First-principles data

When trigonal InAlN2 (indium aluminum nitride) [P3m1, no. 156] (+0.5% biaxial strain in the (0001) plane) is calculated with PBEsol (remark: doubtful), the static dielectric constant is 11.0.

We ran PBEsol on AlN [F-43m] (+1.6% biaxial strain in the (001) plane) and found that its static dielectric constant is 8.6. Experimentally, AlN (F-43m) has a static permittivity of 8.07 (film, from the ellipsometric dielectric function).

When trigonal Mg4SeTe3 [P3m1, no. 156] (-1% biaxial strain in the (0001) plane) is calculated with PBE, the static dielectric constant is 7.9.

When wurtzite gallium phosphide [P63mc, no. 186] (+0.75% biaxial strain in the (0001) plane) is calculated with PBE (remark: doubtful), the static dielectric constant is 12.7. Experimentally, unstrained GaP (F-43m) has a static permittivity of 10.75.